compound, space group, case, method, remark, result, measured
SrLaAu2P2, P-3m1, "-3.6% uniaxial strain along [11-20], other dimensions held", HSE12s, -, "density of states within about 0.2 eV of the Fermi level 0.306 states/eV per atom; energy relative to the unstrained cell 16.82 meV/atom; uniaxial stress, positive in tension -6.800 GPa", -
Hf3Se4Te2, P3m1, -, r2SCAN+D3(BJ), -, density of states within about 0.2 eV of the Fermi level 0.127 states/eV per atom, -
LaAuSi, Pmma, -, optPBE-vdW, -, density of states within about 0.2 eV of the Fermi level 0.636 states/eV per atom, -
SrCuSn2Si, I4mm, on the lattice of SrPtSn2Si, HSE12s, -, density of states within about 0.2 eV of the Fermi level 0.213 states/eV per atom, -
LuAuF6, R-3, -, DFT-HSE06, -, formation energy -2.3 eV per atom, -
K2SrIn, P4/mmm, -, DFT-r2SCAN, -, density 2.286 g/cm³; mean distance to the nearest neighbour 3.823 Å; lattice constant a 4.187 Å; lattice constant c 11.63 Å; mean distance from the K site to its 13 nearest neighbours 4.202 Å, -
Zn3Ga3SbAs2S3, Cm, -, SCAN+rVV10, -, electron effective mass 0.12 electron masses, -
ZrRuSi, Pnma, -, DFT-r2SCAN, -, bulk modulus 193 GPa, -
CoNi5, P4/mmm, +1.6% uniaxial strain along [110], HSE03, doubtful: the cell isn't fully relaxed, magnetic moment 1.0 μB per atom, -
InGa3PBi3, P3m1, -, PET-OMAD-S (machine-learned potential), -, formation energy 0.1 eV per atom, -
BeZnCd4Te6, Cm, -, GW (G0W0@r2SCAN), -, calculated smallest direct gap 2.184 eV, -
Ga3SbNAs3, Pmm2, -, MS-PBEl, doubtful: it includes the strain energy of another functional's geometry, formation energy 0.1 eV per atom, -
BeZn3Hg2S5Se, Cm, -, DFT-r2SCAN, -, electron effective mass 0.15 electron masses, -
FeSi-type PtAl, -, +2.4% uniaxial strain along [111], DFT-PBEsol, -, lowest optical phonon at the zone centre (negative if imaginary) 95.06 cm⁻¹, -
InAlP2, I-42d, +3% biaxial strain in the (001) plane, DFT-HSE06, -, calculated band gap 2.0 eV, "Al0.5In0.5P (alloy, F-43m): smallest direct gap 2.69 eV (film, 5 K)"
Cu2CdSnSe3Te, Cm, -1% biaxial strain in the (010) plane, BEEF-vdW, without LO-TO splitting, highest zone-center phonon 205 cm⁻¹, -
4H hexagonal Ag, -, +2% biaxial strain in the (0001) plane, DFT-r2SCAN, -, strain normal to the (0001) plane -1.522 %, -
Mo3W2Ru, P4/mmm, -, DFT-r2SCAN, -, "resistivity times mean free path, ρλ (along c) 10.84 10⁻¹⁶ Ω m²", -
WMoIrNi, Pmmm, -, SevenNet-l3i5 (machine-learned potential), -, volume 14 Å³ per atom, -
K2AlGaS4, C2, -, PET-OMAD-S (machine-learned potential), -, transverse speed of sound in a polycrystal 1.918 km/s; elastic Debye temperature 214.4 K, -
NbFePt2, P4/mmm, -, DFT-HSE06, -, volume 15 Å³ per atom, -
NbV3CN3, P3m1, -, r2SCAN+D3(BJ)-ATM, "doubtful: the average over energy may be far from the value at the Fermi level itself, and can even change the other way", density of states within about 0.2 eV of the Fermi level 0.411 states/eV per atom, -
SrMgHfPt2, I-4m2, -, DFT-HSE06, -, density of states within about 0.2 eV of the Fermi level 0.513 states/eV per atom; shear modulus (Hill average) 29.73 GPa; Young's modulus (Hill average) 80.08 GPa; elastic constant C11 122.5 GPa; elastic constant C12 64.90 GPa; elastic constant C13 67.96 GPa, -
CaScCu2Ga2, P-3m1, -, DFT-PBEsol, -, bulk modulus 72 GPa, -